Computed values

SrPtGa2Si (I4mm); HLE17; electronic DOS in a window of about ±0.2 eV centered on the Fermi energy: 0.375 states/eV per atom
Pt; PBEsol; electronic DOS in a window of about ±0.2 eV centered on the Fermi energy: 1.768 states/eV per atom; average Fermi velocity: 4.373 10⁵ m/s; Hill shear modulus: 64.84 GPa; Young's modulus (Voigt–Reuss–Hill average): 181.0 GPa; c11: 358.3 GPa; c12: 253.6 GPa; vs observed: shear modulus 64 GPa (approximate, sample dependent), Young's modulus 168 GPa (293 K), C11 346.7 GPa (single crystal, 300 K), C12 250.7 GPa (cubic, single crystal)
WTe3 (Cmcm), at the lattice parameters of NbTe3; HSE06; electronic DOS in a window of about ±0.2 eV centered on the Fermi energy: 0.373 states/eV per atom
Ba2Cu3O5 (Immm); PBEsol; electronic DOS in a window of about ±0.2 eV centered on the Fermi energy: 0.328 states/eV per atom
TiCo (Pm-3m), +2% biaxial strain parallel to (110), zero out-of-plane strain; LDA (VWN); electronic DOS in a window of about ±0.2 eV centered on the Fermi energy: 1.382 states/eV per atom; average Fermi velocity: 3.147 10⁵ m/s; spin polarization near the Fermi level: -3.32 %; largest local magnetic moment (spin contribution): 0.259 μ_B
USb2 (P4/nmm); r2SCAN (remark: not the ground state); electronic DOS in a window of about ±0.2 eV centered on the Fermi energy: 0.654 states/eV per atom; spin polarization near the Fermi level: 44.86 %; largest local magnetic moment (spin contribution): 2.079 μ_B; vs observed: ordered moment 1.88 μB (for U)
Ta3Cr5 (Cmmm), uniaxial strain ∥ [010]: +3%; HSE06; electronic DOS in a window of about ±0.2 eV centered on the Fermi energy: 0.450 states/eV per atom
Ba2Pd4As3Sb (P-4m2); r2SCAN+SOC; electronic DOS in a window of about ±0.2 eV centered on the Fermi energy: 0.559 states/eV per atom
Cu2Al3 (P-3m1), under biaxial strain of +0.8% in the (10-10) plane; HSE06; electronic DOS in a window of about ±0.2 eV centered on the Fermi energy: 0.190 states/eV per atom
PtInSi (P4/nmm), uniaxial strain ∥ [110]: +0.75%; PBEsol; electronic DOS in a window of about ±0.2 eV centered on the Fermi energy: 0.328 states/eV per atom; energy relative to the unstrained structure: 0.320 meV/atom; uniaxial normal stress (compression negative): 0.611 GPa
Mn6Si3Ge (R3m); PBEsol; electronic DOS in a window of about ±0.2 eV centered on the Fermi energy: 0.947 states/eV per atom; spin polarization near the Fermi level: 63.44 %; largest local magnetic moment (spin contribution): 0.994 μ_B
Au5CoNi2 (I4/mmm); PBEsol (remark: doubtful); electronic DOS in a window of about ±0.2 eV centered on the Fermi energy: 1.152 states/eV per atom